{"formula": "trirutile-type Bi2MgO6", "xc": "DFT-HSE06", "computed minimum direct energy gap [eV]": 1.21, "computed band-gap energy (incl. SOC) [eV]": 1.26, "density [g/cm³]": 7.91, "ΔE vs. competing phases [meV/atom]": 54, "lab value": "band gap 1.8 eV (approximate, n-type conducting), optical gap 1.8 eV (diffuse reflectance)"}
{"formula": "Bi4MgTe7", "sg": "P-3m1", "xc": "HSE06+D3", "computed minimum direct energy gap [eV]": 0.77, "density [g/cm³]": 7.80, "ΔE vs. competing phases [meV/atom]": 4}
{"formula": "Sc2(CN2)3", "sg": "R-3c", "xc": "r2SCAN+rVV10", "computed minimum direct energy gap [eV]": 3.71}
{"formula": "La2MnZrO6", "sg": "P2_1/c", "xc": "r2SCAN+U", "computed minimum direct energy gap [eV]": 3.10}
{"formula": "orthorhombic ZnSnN2", "sg": "Pna21", "xc": "DFT-HSE06", "computed minimum direct energy gap [eV]": 1.34, "computed band-gap energy (incl. SOC) [eV]": 1.34}
{"formula": "Tl2SnTeSe4", "sg": "I4/mcm", "xc": "DFT-HSE06", "computed minimum direct energy gap [eV]": 0.69, "computed band-gap energy (incl. SOC) [eV]": 0.62}
{"formula": "2H-AlN", "xc": "HSE06+D3", "computed minimum direct energy gap [eV]": 5.83, "density [g/cm³]": 3.36, "ΔE vs. competing phases [meV/atom]": -1569, "lab value": "band gap 6.2 eV (2H, 300 K), density 3.3 g/cm³ (wurtzite, 298 K)"}
{"formula": "BaGe2O5", "sg": "Cmce", "xc": "DFT-HSE06", "computed minimum direct energy gap [eV]": 3.98, "computed band-gap energy (incl. SOC) [eV]": 3.97}
{"formula": "Y3WO7", "sg": "Cmcm", "xc": "r2SCAN+U+rVV10", "computed minimum direct energy gap [eV]": 1.50}
{"formula": "Al2(CN2)3", "sg": "R-3c", "xc": "DFT-HSE06", "computed minimum direct energy gap [eV]": 4.20}
{"formula": "BiRuO5", "sg": "P1", "xc": "DFT-HSE06", "computed minimum direct energy gap [eV]": 1.28}
{"formula": "chalcopyrite-type CuPN2", "xc": "DFT-HSE06", "computed minimum direct energy gap [eV]": 3.66}
{"formula": "CsDyCdTe3", "sg": "Cmcm", "xc": "DFT-HSE06", "remark": "4f levels left out", "computed minimum direct energy gap [eV]": 2.26}
{"formula": "InGeSe", "sg": "R-3m", "xc": "DFT-HSE06", "computed minimum direct energy gap [eV]": 0.57}
{"formula": "Ca2FeN2", "sg": "C2/m", "xc": "DFT-r2SCAN", "computed minimum direct energy gap [eV]": 0.91}
{"formula": "NiSeO4", "sg": "Cmcm", "xc": "r2SCAN+U", "computed minimum direct energy gap [eV]": 3.64, "computed band-gap energy (incl. SOC) [eV]": 3.23}
{"formula": "CuGeAsSe", "sg": "Pca21", "xc": "DFT-HSE06", "computed minimum direct energy gap [eV]": 0.74}
{"formula": "LiSnP", "sg": "P6_3mc", "xc": "DFT-HSE06", "computed minimum direct energy gap [eV]": 1.83}
{"formula": "Cu2CdSiSe4", "sg": "I-42m", "xc": "r2SCANh", "computed minimum direct energy gap [eV]": 1.44, "computed band-gap energy (incl. SOC) [eV]": 1.39, "density [g/cm³]": 5.42, "ΔE vs. competing phases [meV/atom]": -20}
{"formula": "chalcopyrite ZnGeAs2", "sg": "I-42d", "xc": "DFT-HSE06", "computed minimum direct energy gap [eV]": 0.98, "density [g/cm³]": 5.25, "ΔE vs. competing phases [meV/atom]": -55, "lab value": "band gap 1.15 eV, density 5.32 g/cm³ (chalcopyrite)"}
{"formula": "galena (PbS)", "sg": "Fm-3m", "xc": "DFT-HSE06", "computed minimum direct energy gap [eV]": 0.86, "lab value": "smallest direct gap 0.41 eV (rocksalt, 300 K, direct)"}
{"formula": "CsSb2S4", "sg": "P-1", "xc": "DFT-HSE06", "computed minimum direct energy gap [eV]": 2.31}
{"formula": "LT-ZrMo2O8", "xc": "DFT-HSE06", "computed minimum direct energy gap [eV]": 4.78, "computed band-gap energy (incl. SOC) [eV]": 4.63}
{"formula": "ordered Sc0.25Al0.75N", "sg": "Cm", "xc": "DFT-HSE06", "computed minimum direct energy gap [eV]": 5.11}
{"formula": "Sr2PrInTe5", "sg": "Cmc21", "xc": "DFT-HSE06", "remark": "4f levels left out", "computed minimum direct energy gap [eV]": 1.54}
{"formula": "Cs3BS3", "sg": "P2_1/c", "xc": "DFT-HSE06", "computed minimum direct energy gap [eV]": 3.54, "computed band-gap energy (incl. SOC) [eV]": 3.53}
{"formula": "NdBi3O6", "sg": "R3", "xc": "r2SCANh", "remark": "4f levels left out", "computed minimum direct energy gap [eV]": 3.66, "computed band-gap energy (incl. SOC) [eV]": 3.05}
{"formula": "Ba3SnN", "sg": "P2_1/c", "xc": "DFT-HSE06", "computed minimum direct energy gap [eV]": 0.45, "density [g/cm³]": 5.33, "ΔE vs. competing phases [meV/atom]": 49}
{"formula": "RbMg4P3", "sg": "P4/mmm", "xc": "DFT-HSE06", "computed minimum direct energy gap [eV]": 2.16, "computed band-gap energy (incl. SOC) [eV]": 1.92}
{"formula": "Ag2ZnSiO4", "sg": "Pc", "xc": "DFT-HSE06", "computed minimum direct energy gap [eV]": 2.33}